| crystal | symmetry | case | functional | result | observed |
|---|---|---|---|---|---|
| Au1 Cu1 Sn2 | P-3m1 | - | r2SCAN | formation energy per atom -0.1 eV atom⁻¹ | - |
| pyrite-type OsS2 | Pa-3 | - | PBEsol | volume 15 Å³/atom | volume 14.79 Å³/atom (diffraction) |
| delta-Al3Ni2 | - | - | PBE | formation energy per atom -0.6 eV atom⁻¹ | formation enthalpy -282.6 kJ/mol, or -0.5858 eV/atom (δ) |
| wurtzite GaN | P63mc | -2.25% biaxial strain in the (0001) plane | PBEsol | cell length a 3.110 Å; cell length c 5.240 Å; calculated density 6.336 g/cm^3; average nearest-neighbour interatomic distance 1.919 Å; smallest first-neighbour distance of gallium 1.919 Å; first-shell Ga bond distance (max.) 1.942 Å | unstrained GaN (hexagonal, P63mc): a = 3.189, c = 5.186 Å, density 6.1 g/cm³ (293 K) |
| Be1 S2 Zn1 | P-4m2 | -3.6% uniaxial strain along [001], other dimensions held | SCAN | calculated Eg (direct) 3.482 eV | - |
| delta-HAlO2 | Pmn2_1 | - | r2SCAN+rVV10 | electron band mass 0.40 mₑ | - |
| rock-salt NbC | Fm-3m | +0.8% biaxial strain in the (001) plane | revPBE | volume 11 Å³/atom | unstrained NbC (Fm-3m): volume 11.16 Å³/atom (diffraction) |
| As2 K4 Zn1 | R-3m | at 1 GPa | PBEsol | volume 33 Å³/atom | As2 K4 Zn1 (R-3m) at ambient pressure: volume 36.67 Å³/atom (293 K, diffraction) |